Computed values

Within r2SCAN, C15 ScFe2 is found to have a volume of 14 Å³/atom. Measurements on it find a volume of 14.53 Å³/atom (diffraction).

Within r2SCAN, Al2SiTe [I-42d, No. 122] is found to have a volume of 26 Å³/atom.